Ruddlesden-Popper Ba₃S₇Zr₂ (I4/mmm)
functional: PBE
harmonic average of the effective mass of holes over crystal directions: 0.772 m₀

indium bismuthide (Fm-3m)
functional: PBE
density of states within about 0.2 eV of the Fermi energy: 0.684 states/eV per atom
average Fermi velocity: 10.57 10⁵ m/s

HfZr2VN4 (P4mm)
functional: MACE-MPA-0 (machine-learned potential)
lowest zone-center optical phonon frequency (negative if imaginary): 91.00 cm^-1

MoNW (R3m), constrained to the TaMoN lattice
functional: PBE
(ρλ)_ab: 9.944 10⁻¹⁶ Ω m²
ρ0λ along c: 14.25 10⁻¹⁶ Ω m²

AsGa₂In₂P₃ (R3m), [0001] axis strained uniaxially by +2%
functional: PET-OMat-S (machine-learned potential)
V/N: 24.7 Å³ per atom

rock-salt sodium iodide, at a pressure of 4 GPa
functional: HSE06
theoretical band gap Eg: 5.23 eV
lab value: NaI (Fm-3m) at ambient pressure: band gap = 5.9 eV (at an uncertain temperature)

antimony sulfide, ultrathin sheet, in-plane εxx = εyy = -1%
functional: PBEsol
avg. NN distance rNN: 2.687 Å
thickness between the outermost atoms: 6.534 Å
shortest bond length from Sb to its first coordination sphere: 2.645 Å
longest Sb bond length in the first coordination shell: 2.855 Å

O₆Pb₂SnTi (Pmm2)
functional: SevenNet-0 (machine-learned potential)
lowest zone-center optical phonon frequency (negative if imaginary): 47.63 cm^-1

wurtzite BP (P63mc)
functional: PBE
static dielectric constant ε0: 9.2
lab value: BP (zincblende, F-43m): static permittivity = 11 (300 K)

Dy₃Ni₂Sn₃ (Cmcm)
functional: PBE
V/N: 22.2 Å³ per atom

ordered Ga₀.₇₅Al₀.₂₅Sb (R3m), uniaxial strain ∥ [0001]: +2%, transverse dimensions constant
functional: RPBE
theoretical band gap Eg: 0.00 eV

Sn3Si5 (C2/c), -3.6% uniaxial strain along [100], other dimensions held
functional: LDA
E(ε) − E(0): 14.70 meV/atom
uniaxial stress (+ tensile, − compressive): -5.620 GPa